{"formula": "intermetallic TmZnAl", "sg": "P63/mmc, No. 194", "xc": "MACE-MPA-0 (machine-learned potential)", "formation energy [eV per atom]": -0.45}
{"formula": "Zr3TiIn2C2 (zirconium titanium indium carbide)", "sg": "P3m1, No. 156", "xc": "r2SCAN+rVV10", "density of states within about 0.2 eV of the Fermi level [states/eV per atom]": 0.267}
{"formula": "Al4InP4N", "sg": "Imm2, No. 44", "xc": "DFT-r2SCAN", "bulk modulus [GPa]": 99}
{"formula": "Na2SO3", "sg": "P21/c", "case": "on the lattice of Ag2SO3", "xc": "DFT-r2SCAN", "calculated band gap [eV]": 5.47}
{"formula": "Ba2RuPbS6 (barium ruthenium lead sulfide)", "sg": "P4/mmm, No. 123", "case": "at 1 GPa", "xc": "DFT-HSE06", "density of states within about 0.2 eV of the Fermi level [states/eV per atom]": 0.165, "largest spin moment on one atom [μB]": 2.158}
{"formula": "Al2Ga2NP3", "sg": "P3m1, No. 156", "xc": "LAK", "calculated smallest direct gap [eV]": 0.847}
{"formula": "cubic perovskite CdTiO3", "sg": "Pm-3m", "experimental value": "volume 10.55 Å³/atom (diffraction)", "xc": "DFT-PBEsol", "volume [Å³ per atom]": 11.3}
{"formula": "Cd2Zn2SSe3", "sg": "P-421m, No. 113", "xc": "DFT-r2SCAN", "volume [Å³ per atom]": 24.8}
{"formula": "SrCu2O3 (strontium copper oxide)", "sg": "Cmmm, No. 65", "xc": "DFT-HSE06", "calculated band gap [eV]": 0.00}
{"formula": "Pd2Pt2Al", "sg": "I4/mmm", "xc": "SCAN", "density of states within about 0.2 eV of the Fermi level [states/eV per atom]": 0.912}
{"formula": "Ta8Ru3Zn", "sg": "P4/mmm", "xc": "DFT-HSE06", "formation energy [eV per atom]": -0.29}
{"formula": "BaAg2AlSe4", "sg": "I-42m", "xc": "DFT-HSE06", "volume [Å³ per atom]": 26.1}
{"formula": "Ba2HfTaO6 (barium hafnium tantalum oxide)", "sg": "P4/mmm, No. 123", "xc": "MACE-MPA-0 (machine-learned potential)", "shear modulus (Hill average) [GPa]": 78.14, "Young's modulus (Hill average) [GPa]": 200.3, "elastic constant C11 [GPa]": 254.5, "elastic constant C12 [GPa]": 112.4, "elastic constant C13 [GPa]": 89.96, "elastic constant C33 [GPa]": 282.2}
{"formula": "RhTi4Al5", "sg": "P4/mmm", "xc": "DFT-PBEsol", "lowest optical phonon at the zone centre (negative if imaginary) [cm⁻¹]": 79.95}
{"formula": "thallous selenide", "sg": "P-3m1, No. 164", "case": "on the lattice of In2Se", "xc": "WC", "calculated band gap [eV]": 0.00}
{"formula": "Y4AsSb3", "sg": "Cmmm, No. 65", "xc": "DFT-r2SCAN", "lattice constant a [Å]": 8.668, "lattice constant b [Å]": 12.24, "lattice constant c [Å]": 4.315, "density [g/cm³]": 5.774, "mean distance to the nearest neighbour [Å]": 3.023}